Computed values

crystal  symmetry  case  method  remark  result  measured
CuNbO3  C2/m  -  HSE03  -  computed minimum direct energy gap 2.091 eV  CuNbO3 (Pc): band gap = 1.57 eV (powder, diffuse reflectance)
BePb4S4Se  Cm  -  GGA-PBEsol  -  hole effective mass (harmonic mean over directions) 0.550 mₑ  -
Co3Mn3Sn2  P-4m2  biaxially strained by -0.8% in the (001) plane  WC  -  magnetization M 1.47 μB/atom  -
AsHfI  P3m1  -  PBE+D3(BJ)  -  electron band mass 0.47 mₑ  -
B7InN8  Pmm2  -  PBE+D3(BJ)  -  density ρ 3.046 g/cm³; mean distance to the closest neighbouring atom 1.502 angstrom; a 2.619 angstrom; unit-cell edge length b 13.32 angstrom; lattice constant c 4.728 angstrom; ⟨dNN⟩ (In site, 3-fold coordination) 1.785 angstrom  -
rock-salt lanthanum arsenide  Fm-3m  -  vdW-DF-cx  doubtful  DOS near EF (about ±0.2 eV) 0.090 states/eV per atom  -
ordered ZnS0.5Se0.5  P-4m2  +1.5% biaxial strain parallel to (110), zero out-of-plane strain  GGA-PBE  -  hole effective mass (harmonic mean over directions) 0.299 mₑ; strain energy Es 3.682 meV atom⁻¹; half-trace of the in-plane stress tensor (compression negative) 1.932 GPa  -
ordered LiCl0.5Br0.5  P3m1  biaxially strained by -1% in the (0001) plane  revPBE+D3(BJ)  -  strain energy Es 0.562 meV atom⁻¹; half-trace of the in-plane stress tensor (compression negative) -0.380 GPa  -
ordered Mg0.75Zn0.25Te  R-3m  -  GGA-PBEsol  doubtful  DOS near EF (about ±0.2 eV) 0.155 states/eV per atom  -
lanthanum lutetium oxide  P-3m1  pressure: 6 GPa  GGA-PBE  -  computed minimum direct energy gap 3.365 eV  LaLuO3 (Pnma): optical gap = 5.6 eV (at an unstated temperature, on a single crystal)
Al5Mo3  P4/mmm  -  GGA-PBEsol  -  DOS near EF (about ±0.2 eV) 0.694 states/eV per atom  -
AlAsGa2P2  P3m1  pressure: 6 GPa  GGA-PBEsol  -  mean atomic volume 19.7 Å³/atom  -